Calculated properties

crystal  space group  case  theory  computed band-gap energy [eV]  lab value
SeO<sub>2</sub>  P2<sub>1</sub>2<sub>1</sub>2<sub>1</sub>  sheared by +1.2% between the [100] and [001] axes  B1WC  4.71  -
CuSrSeF  P4/nmm  -0.75% (001) biaxial strain  HSE06 hybrid DFT  2.54  CuSrSeF (P4/nmm): optical gap = 2.8 eV (at an unstated temperature, by optical transmission, on a film)
Sb<sub>2</sub>Te<sub>3</sub>  R-3c  uniaxial strain ∥ [1-100]: -1%  r2SCANh  1.03  Sb2Te3 (phase not stated): band gap = 0.3 eV (approximate value, p-type)
Al<sub>2</sub>Co<sub>8</sub>MoW  P3m1  -  HISS  0.00  -
GaSe2  P1  +0.8% uniaxial strain along [100]  TASK  1.50  -
TiMnTe4  C2/m  at 6 GPa  rev-vdW-DF2  0.00  -
TiSn2O6  P-31m  P-31m order with 33% unlike pairs  vdW-DF-cx  1.92  -
SnZnCl<sub>6</sub>  R-3  -  vdW-DF-C09  1.81  -